Computed values

compound & symmetry & system & lab value & method & remark & result \\
\hline
rock salt aluminium nitride & - & -3% uniaxial strain along [110] & unstrained AlN (hexagonal): band gap 6.2 eV (300 K, direct) & DFT-HSE06 & - & calculated band gap 6.02 eV \\
Ba6SnO8 & Fm-3m & - & - & SCAN0 & - & calculated band gap 3.68 eV \\
NbIr2 & C2/m & - & - & AM05 & doubtful: it includes the strain energy of another functional's geometry & energy of formation -0.40 eV/atom \\
CaFeSi2O6 & C2/c & spins ferromagnetic & - & DFT-PBEsol & - & net moment 0.40 μB/atom \\
xenon & P63/mmc & -3.6% biaxial strain in the (0001) plane & unstrained Xe (solid, Fm-3m): band gap 9.32 eV (4.2 K, exciton absorption series limit) & TASK & - & calculated smallest direct gap 9.966 eV \\
Ba2TlSbO6 & P4/mmm & - & - & MACE-MPA-0 (machine-learned potential) & - & energy of formation -1.97 eV/atom \\
Bi2O2Se & I4/mmm & - & electron mass 0.37 m_e (along c) & DFT-r2SCAN & - & mean electron mass 0.18 m_e \\
VW2Si6 & Immm & +1.6% uniaxial strain along [100] & - & DFT-PBEsol & - & volume 13.2 Å³/atom \\
HfZr3S6Se2 & R-3m & on the lattice of TiZr3S6Se2 & - & DFT-r2SCAN & - & mean distance to the nearest neighbour 2.564 Å; mean distance from the Hf site to its 6 nearest neighbours 2.530 Å \\
Si5Sn & Cmmm & - & - & DFT-r2SCAN & - & density of states within about 0.2 eV of the Fermi level 0.442 states/eV per atom \\
Co2Ag2Cu3 & R3m & at 6 GPa & - & DFT-r2SCAN & - & density of states within about 0.2 eV of the Fermi level 0.441 states/eV per atom; spin polarisation near the Fermi level -39.04 %; largest spin moment on one atom 1.958 μB \\
strontium aluminum niobate & P4/mmm & - & - & DFT-r2SCAN & - & volume 12.0 Å³/atom \\
Ta5Ni & Cmmm & - & - & PET-OMat-S (machine-learned potential) & - & bulk modulus 194 GPa \\
K4Sn4As2BiSb & I4mm & - & - & DFT-HSE06 & - & calculated band gap 0.00 eV \\
SrSn2Se3 & Immm & -2.4% uniaxial strain along [010] & - & DFT-r2SCAN & - & energy relative to the unstrained cell 7.095 meV/atom; uniaxial stress, positive in tension -3.388 GPa \\
Fe14CoCd & Cmmm & - & - & DFT-r2SCAN & - & longest distance from Fe to its first shell of neighbours 3.069 Å \\
As4PbS8 & F-43m & at 4.5 GPa & - & PBEsol+D3 & - & calculated band gap 0.00 eV \\
HfZrNi2Au & Cmmm & -1% biaxial strain in the (001) plane & - & BEEF-vdW & - & volume 16.4 Å³/atom \\
MgZn7S4Se4 & P3m1 & - & - & GLLB-SC & - & calculated band gap 2.72 eV \\
WV2CrN4 & Cmmm & - & - & DFT-r2SCAN & - & density of states within about 0.2 eV of the Fermi level 0.451 states/eV per atom; spin polarisation near the Fermi level 29.13 %; largest spin moment on one atom 2.858 μB \\
Hf5Cd4Al & P4/mmm & +1% biaxial strain in the (001) plane & - & DFT-r2SCAN & - & strain normal to the (001) plane -1.414 % \\
Al2NbVO8 & Pmma & - & - & DFT-r2SCAN & - & volume 11.5 Å³/atom \\
PbO & Pm-3m & - & PbO (P4/nmm): volume 19.68 Å³/atom (77 K, diffraction) & DFT (LDA) & - & volume 15.2 Å³/atom \\
MoRhCoCu & F-43m & - & - & DFT-HSE06 & not the ground state & density of states within about 0.2 eV of the Fermi level 0.570 states/eV per atom; spin polarisation near the Fermi level 71.55 %; largest spin moment on one atom 1.767 μB \\